{"formula": "tetrabromosilane", "sg": "I4̄2m, #121", "case": "at 2 GPa", "xc": "rVV10", "mean atomic volume [Å³/atom]": 28.6, "measured": "SiBr4 (P21/c) at ambient pressure: volume = 33.91 Å³/atom (147 K, diffraction)"}
{"formula": "LiH₂I", "sg": "Pmmn, #59", "xc": "rVV10", "electron band mass [m_e]": 0.73}
{"formula": "Al₂RuCa", "sg": "P4/mmm, #123", "xc": "HSE06", "remark": "without LO-TO splitting", "highest Γ-point phonon frequency [cm-1]": 402}
{"formula": "SnCu₁₀Ge", "sg": "C2/m, #12", "case": "at 3 GPa", "xc": "PET-OMat-S (machine-learned potential)", "lowest ω_opt(Γ) (< 0 if imaginary) [cm-1]": 82.73}
{"formula": "MgHfN2", "sg": "I41/amd", "xc": "HSE12", "calculated lowest direct bandgap [eV]": 2.112}
{"formula": "Sc6As2PSe3", "sg": "C2/m", "case": "+2.4% uniaxial strain along [100], other dimensions held", "xc": "r2SCAN", "calculated band gap Eg [eV]": 0.00}
{"formula": "Sn₂AuPd₃", "sg": "P3̄m1, #164", "xc": "MS0", "enthalpy of formation [eV/atom]": -0.47}
{"formula": "CuGaSeS", "sg": "Cc", "xc": "LDA", "hole eff. mass (directional harmonic avg.) [m_e]": 0.259, "VRH shear modulus G [GPa]": 33.19, "Young's modulus (Voigt–Reuss–Hill average) [GPa]": 88.13, "frequency of the highest optical mode at Γ in the computed cell [cm-1]": 357.8, "ΔE_mix vs. I4̄2d CuGaSe₂ and I4̄2d CuGaS₂ [meV/atom]": 0.653, "Voigt-Reuss-Hill Poisson ratio ν_VRH": 0.328}
{"formula": "YLaMg₄", "sg": "F4̄3m, #216", "xc": "PBEsol", "resistivity ρ at 300 K [μΩ-cm]": 70.1}
{"formula": "Ti₄Se₅", "sg": "I4/m, #87", "xc": "HISS", "mean atomic volume [Å³/atom]": 18.9}
{"formula": "Cd₂MgTe₃", "sg": "P3m1, #156", "xc": "HSE06", "calculated band gap Eg [eV]": 1.87}
{"formula": "RuYNaH₆", "sg": "F4̄3m, #216", "xc": "WC", "calculated band gap Eg [eV]": 2.46}